Computed values

Measurements on SrTiO3 (Pm-3m) find a longitudinal speed of sound of 8.03 km/s (perovskite structure, polycrystal), a transverse speed of sound of 4.77 km/s (perovskite, isotropic aggregate) and a Debye temperature of 515 K (from heat capacity below 9 K, on a single crystal). We ran SevenNet-0 (machine-learned potential) on cubic strontium titanium oxide and found that its longitudinal sound velocity v_l (polycrystalline) is 7.756 km/s, its aggregate shear-wave velocity V_S is 4.463 km/s and its Debye temperature from elastic constants is 639.8 K. When HfTa3C4 [Pm-3m, cubic] (at the lattice parameters of Ta3NbC4) is calculated with PET-OMat-S (machine-learned potential), the longitudinal sound velocity v_l (polycrystalline) is 6.370 km/s, the aggregate shear-wave velocity V_S is 3.695 km/s and the Debye temperature from elastic constants is 544.4 K.